Calculated properties

Q: What does PET-OMat-S+D3(BJ) (machine-learned potential) give for In4TeSe2S in P3m1?
A: The elastic constant C44 is 8.12 GPa.

Task: estimate the GFN1-xTB (tight binding) result for Co1 Ni3 Si8 in Pm-3m, No. 221 (+2.25% shear strain between [001] and [110]).
Answer: energy relative to the unstrained cell 0.721 meV/atom and shear stress 0.779 GPa

Q: What does DFT-PBEsol give for ordered Ga₀.₅Al₀.₅N in Cm, No. 8 (+0.5% uniaxial strain along [010])?
A: The computed band gap is 2.9 eV.

Experiment gives Au (Fm-3m) a C44 of 42.4 GPa (cubic, 298 K), a Poisson's ratio of 0.44 (fcc), a longitudinal speed of sound of 3240 m/s (293 K, hard-drawn), a transverse speed of sound of 1200 m/s (293 K, hard drawn) and a Debye temperature of 178 K (fcc, 298 K, calorimetric).
Task: estimate the DFT-PBE result for Au.
Answer: elastic constant C44 29.34 GPa, Poisson's ratio (Hill average) 0.433, longitudinal speed of sound in a polycrystal 3.081 km/s, transverse speed of sound in a polycrystal 1.061 km/s and elastic Debye temperature 137.4 K

When LaMg (Pm-3m) is measured, the volume is 31.05 Å³/atom (diffraction).
Q: What does DFT-PBE give for B2 LaMg in Pm-3m, No. 221?
A: The volume is 31 Å³ per atom.

Q: What does rigid-ion Morse (force field) give for ordered Sn₀.₅Ge₀.₅O₂ in P-42₁m, No. 113 (+3% shear strain between [001] and [110])?
A: The energy relative to the unstrained cell is 4.192 meV/atom and the shear stress is 4.216 GPa.

Task: estimate the BLYP result for Co1 Pd3 Si8 in R-3m, No. 166 (remark: doubtful: it includes the strain energy of another functional's geometry).
Answer: energy of formation 0.0 eV per atom

Q: What does HSE06@PBE give for a sheet of ordered Cd₀.₅Mg₀.₅Cl₂?
A: The computed band gap is 5.5 eV.

Task: estimate the DFT (r2SCAN) result for Co8 Nb2 Ta1 Ti1 in R3m, No. 160 (+3% biaxial strain in the (0001) plane).
Answer: computed band gap 0.0 eV

Q: What does SevenNet-l3i5 (machine-learned potential) give for ordered Mg₂Sn₀.₅Ge₀.₅ in P4/mmm, No. 123 (remark: without LO-TO splitting)?
A: The top optical phonon is 219 cm⁻¹.

Task: estimate the DFT-PBE result for Al1 Cu1 Ta2 in Pmmm, No. 47.
Answer: volume 16 Å³ per atom

Experimentally, unstrained CeO2 (fluorite, Fm-3m) has a highest zone-centre phonon of 465 cm⁻¹.
Q: What does DFT-PBEsol give for fluorite CeO₂ (+1% biaxial strain in the (111) plane) (remark: without LO-TO splitting)?
A: The top optical phonon is 430 cm⁻¹.

Q: What does GW (G₀W₀@PBE) give for ordered Ge₀.₅Si₀.₅O₂ in P2₁, No. 4?
A: The computed band gap is 7.3 eV.

When Nb2 O5 (C2/c) is measured, the volume is 11.91 Å³/atom (diffraction).
Q: What does DFT-PBEsol give for Nb2 O5 in P2/m, No. 10?
A: The volume is 14 Å³ per atom.

Q: What does HSE06@PBE give for K6 Se4 Zn1 in P6₃mc, No. 186?
A: The computed band gap is 2.5 eV.

Task: estimate the RPBE+D3 result for Li2PbNP in P4/mmm.
Answer: computed band gap 0.0 eV

Q: What does rVV10 give for MgSnS2 in P4/nmm (at 4 GPa)?
A: The hole mass (harmonic mean over directions) is 0.770 m_e.

Experimentally, MnS (Fm-3m) has an ordered moment of 4.54 μB (powder, for Mn, 4.2 K, neutron diffraction).
Task: estimate the DFT (r2SCAN) result for MnS in R-3m.
Answer: largest spin moment on one atom 4.268 μB

Task: estimate the DFT-PBEsol result for La2 Mn1 Sb4 in P-4m2, No. 115.
Answer: net moment 0.0 μB per atom

Task: estimate the optB88-vdW result for ordered In₀.₇₅Ga₀.₂₅P₀.₂₅As₀.₇₅ in R3m, No. 160 (-1.5% uniaxial strain along [11-20]).
Answer: computed band gap 0.0 eV

Q: What does PW91 give for Ag3Cu2In in P-6m2 (+3% biaxial strain in the (0001) plane)?
A: The density of states within about 0.2 eV of the Fermi level is 0.277 states/eV per atom and the mean in-plane stress, positive in tension is 3.845 GPa.

Task: estimate the optB86b-vdW result for Ti3Nb3Al2C4 in P-3m1 (+3% biaxial strain in the (10-10) plane).
Answer: density of states within about 0.4 eV of the Fermi level 0.343 states/eV per atom

Task: estimate the PET-OMAD-S (machine-learned potential) result for C3 Ge1 Sn4 in P-4m2, No. 115.
Answer: energy of formation 0.7 eV per atom

Q: What does PET-OMat-S (machine-learned potential) give for Cs2PbSnBr6 in P4/mmm?
A: The volume is 42 Å³ per atom.